Computed values

According to PET-OMat-S (machine-learned potential), FeCo₂Pt intermetallic (space group P4mm, #99) has a volume of 12.5 Å3/atom.
At the PET-MAD-S 1.6 (machine-learned potential) level, CdAt₂ (space group Fdd2, #43) shows a volume of 43.7 Å3/atom.
According to PET-MAD-S 1.6 (machine-learned potential), barium strontium gold phosphide (BaSrAu₂P₂) (space group I4̄m2, #119) has a volume of 24.6 Å3/atom.
At the DFT (PBEsol) level, barium hafnium oxide (Ba₂Hf₃O₈) (space group C2/m, #12) shows a volume of 16.0 Å3/atom.
Measurements on Sr3GeO (Pnma) find a volume of 25.73 Å³/atom (diffraction). According to OFR2, Sr3GeO (space group Imma) has a volume of 25.2 Å3/atom.
At the DFT (r2SCAN) level, Al₂In₃P₃Sb₂ (space group R3m, #160) shows a volume of 27.1 Å3/atom.
Experimentally, YVO4 (I41/amd) has a volume of 13.28 Å³/atom (diffraction). At the DFT (PBEsol) level, yttrium orthovanadate (space group I4₁/amd, #141) shows a volume of 13.1 Å3/atom.
At the DFT (r2SCAN) level, calcium silver gold phosphide (CaAgAu₃P₂) (space group Amm2, #38) shows a volume of 19.0 Å3/atom.